MnP-type PdSi (Pnma), (001) surface, 12.2 Å film; LDA; density of states N(E) averaged over approximately E$_{F}$ ± 0.2 eV 0.400 states/eV per atom
LaIrGe3 (I4mm), neutral La vacancy, 25-atom cell; PBE; average nearest-neighbor outward relaxation at the defect site -0.038 angstrom; maximum host-atom displacement Δr$_{max}$ 0.110 angstrom
tetragonal BaLiAgGeSe$_{4}$ (#82); HSE06 (remark: doubtful: it includes the strain energy of another functional's geometry); mixing enthalpy with respect to I222 BaAg$_{2}$GeSe$_{4}$ and I222 BaLi$_{2}$GeSe$_{4}$ -2.022 meV atom⁻¹
orthorhombic TaNbP$_{2}$(010) surface (#44), 5.0 Å thick layer; PBE; work function Φ 4.65 eV
rhombohedral ZnSiN$_{2}$ (#160); PBE (remark: doubtful); low-frequency dielectric constant 11.3
hexagonal SnSiC$_{2}$(11$\bar{2}$0) surface (#186), 5.0 Å thick layer; PBE0@PBE (remark: doubtful: the step to a band edge, which was taken from another method's bands, may not hold here); calculated band-gap energy 1.33 eV
HfGa (P-6m2), (11-20) surface, 9.4 Å film; LDA (remark: doubtful: it includes the strain energy of another functional's geometry); surface energy σ 1.51 J m⁻²
cubic Mg$_{3}$Bi(111) surface (#221), 10.5 Å thick layer; PBEsol (remark: doubtful); density of states N(E) averaged over approximately E$_{F}$ ± 0.2 eV 0.509 states/eV per atom
trigonal Zn$_{2}$STe(11$\bar{2}$0) surface (#156), 4.0 Å thick layer; HSE06; E$_{vac}$ − E$_{VBM}$ 6.46 eV
Hf2SSe2Te (Pm), sheet, 1 layer; r2SCAN+rVV10; CBM depth below vacuum 4.84 eV
dhcp Pd (P63/mmc), (0001) surface, 11.3 Å film; PBEsol; work function Φ 5.39 eV; vs measured: Pd (Fm-3m): work function = 5 eV (polycrystal, outgassed and annealed at high temperature in high vacuum)
monoclinic Ga$_{5}$AlP$_{5}$As (#6), $\mathrm{Zn_{Ga}}$ center (site 1 of 5), 1 of 10 replaced; PBE+D3(BJ) (remark: doubtful: it includes the strain energy of another functional's geometry); substitution energy 0.95 eV
monoclinic TiMo$_{5}$(100) surface (#10), 5.5 Å thick layer; EAM (force field); surface energy σ 2.58 J m⁻²
orthorhombic TaWN$_{2}$ (#25), $\mathrm{Bi_{Ta}}$ center (site 2 of 2), 1 of 6 replaced; r2SCAN+SOC (remark: doubtful: it includes the strain energy of another functional's geometry); substitution energy 6.71 eV
CrCl$_{3}$, $\mathrm{Mg_{Cr}}$ center in a sheet, 1 of 8 replaced; MACE-MPA-0 (machine-learned potential); substitution energy -1.61 eV
hexagonal TaMoS$_{2}$Se$_{2}$ (#187), $\mathrm{Sb_{Mo}}$ center, 1 of 4 replaced; rev-vdW-DF2 (remark: doubtful); density of states N(E) averaged over approximately E$_{F}$ ± 0.4 eV 0.528 states/eV per atom
orthorhombic Co$_{2}$NiSi$_{6}$(100) surface (#71), 3.8 Å thick layer; SevenNet-l3i5 (machine-learned potential); surface energy σ 1.55 J m⁻²
BiTaN2S (P-6m2), neutral S vacancy (6-fold site), 30-atom cell, from the pure elements; SevenNet-l3i5 (machine-learned potential); E$_{form}$ 0.77 eV
orthorhombic tridymite (SiO$_{2}$) (#20); Tersoff (force field); cell volume per atom 15.7 Å3/atom; vs measured: volume = 15.08 Å³/atom (diffraction)
trigonal HfTi$_{4}$Se$_{10}$ (#164), $\mathrm{V_{Ti}}^{0}$ center (site 2 of 2), calculated in a cell of 45 atoms; PBE+D3(BJ); average nearest-neighbor outward relaxation at the defect site -0.112 angstrom; maximum host-atom displacement Δr$_{max}$ 0.133 angstrom
zinc-blende CdTe (F-43m); PBE; a-axis lattice constant 6.619 angstrom; crystal density 5.497 g/cm3; mean nearest-neighbor separation 2.866 angstrom; average distance from Te to its 4 nearest neighbors 2.866 angstrom; vs measured: a = 6.471 Å (zincblende), density = 5.85 g/cm³ (cubic)
NaAgRe2O8 (I-4); SevenNet-0 (machine-learned potential); E$_{f}$ -1.57 eV per atom
hexagonal ZrMoS$_{4}$ (#187), $\mathrm{W_{Mo}}$ center, 1 of 4 replaced; PBEsol; density of states N(E) averaged over approximately E$_{F}$ ± 0.4 eV 0.189 states/eV per atom
tetragonal SnGeO$_{4}$ (#109); PBEsol; cell volume per atom 10.8 Å3/atom